[PET-MAD-S 1.6 (machine-learned potential)] rhombohedral BaPbF6 [R-3m, no. 166]: V/N = 15.9 Å³ per atom [experiment: volume = 15.08 Å³/atom (diffraction)]
[DFT (PBEsol)] rhombohedral BaAuNiGa [R3m, no. 160]: Debye temperature derived from elastic moduli = 152.0 K
[DFT (PBEsol)] tetragonal MgHf2Pd3 [P4/mmm, no. 123]: product of resistivity and electron mean free path along the c direction = 17.23 10⁻¹⁶ Ω m²
[PET-OMat-S (machine-learned potential)] rhombohedral MgSc2GeO6 [R-3, no. 148]: G_VRH = 78.41 GPa, polycrystalline Young's modulus (Hill) = 196.3 GPa, elastic tensor component C11 = 284.1 GPa, elastic tensor component C12 = 110.1 GPa, elastic tensor component C13 = 51.06 GPa, elastic tensor component C33 = 218.2 GPa